Simulation summary

With PBEsol, we obtain for cubic spinel zinc gallate a mean lattice thermal conductivity at 300 K of 23.03 W/(m K) and a mean lattice thermal conductivity at 300 K with a single isotope of each element of 23.39 W/(m K). When it is measured, the thermal conductivity is 22.1 W/(m K) (single crystal, 295 K, laser flash diffusivity).
Calculations on monoclinic RhCuTe₄ (P2/m) with OFR2 yield a density of states within about 0.2 eV of the Fermi level of 0.331 states/eV per atom.
Calculations on tetragonal Sc₂HfWO (P4/mmm) with r2SCAN yield an energy of formation of -1.11 eV/atom.
Calculations on orthorhombic ordered Mo₀.₅W₁.₅Ta (Cmm2) with optPBE-vdW yield a density of states within about 0.2 eV of the Fermi level of 0.540 states/eV per atom.
With WC, we obtain for rhombohedral GaSb (gallium antimonide) (R-3m) (remark: doubtful: it includes the strain energy of another functional's geometry) an energy relative to the zinc blende structure of 73.65 meV/atom.
Calculations on tetragonal PoAlGaO₄ (I-4m2) with PBEsol (remark: doubtful) yield a mean electronic relative permittivity of 3.804 and a long-wavelength refractive index (mean over directions) of 1.950.
With HSE06, we obtain for monoclinic ordered Ba₀.₂₅Sr₀.₂₅Ca₀.₅AuZn (C2/m) a density of states within about 0.4 eV of the Fermi level of 0.488 states/eV per atom and an energy of mixing from BaCaAu2Zn2 and SrCaAu2Zn2 in the P-3m1 structure of 2.448 meV/atom.
Calculations on rhombohedral Rb₄SnP₂ (R-3m) with HSE06 (remark: without LO-TO splitting) yield a top optical phonon of 321 cm-1.
With r2SCAN, we obtain for Pd4Zn2GaSn (P4/mmm) a calculated band gap of 0.00 eV.
With optB88-vdW, we obtain for trigonal Ru₂Al₃ (P-3m1) a lowest optical phonon at the zone centre (negative if imaginary) of 143.0 cm⁻¹.
With PBE0, we obtain for tetragonal BaMg₂H₆ (P4/mmm) a volume of 13.7 Å³/atom.
Calculations on trigonal CaLaIr (P3m1) with TPSS yield a volume of 32.8 Å³/atom.